Compound	Space group	Case	Theory	Result	lab value
In6SnO7(OH)7	P1	compare: mixture	DFT (LDA)	volume V calculated within the local density approximation (LDA) 9.75 Å³/atom; energy of formation ΔE_f (DFT-LDA) -1.679 eV per atom	-
Y2W3O12	P-1	compare: structure	DFT (LDA)	volume V calculated within the local density approximation (LDA) 15.77 Å³/atom; energy of formation ΔE_f (DFT-LDA) -2.892 eV per atom	Y2W3O12 (Pbcn): formation enthalpy = -4740 kJ/mol
L11 CoPt	-	compare: mixture	DFT (LDA)	volume V calculated within the local density approximation (LDA) 12.74 Å³/atom; energy of formation ΔE_f (DFT-LDA) 0.011 eV per atom; maximum local magnetic moment (LDA) 1.81 Bohr magnetons	CoPt (P4/mmm): volume = 13.34 Å³/atom (diffraction), formation enthalpy = -25 kJ/mol, or -0.13 eV/atom (thermochemical compilation)
Sr3Nb3Mo4S14F3	P1, triclinic	compare: mixture	DFT (LDA)	volume V calculated within the local density approximation (LDA) 18.71 Å³/atom; energy of formation ΔE_f (DFT-LDA) -1.753 eV per atom	-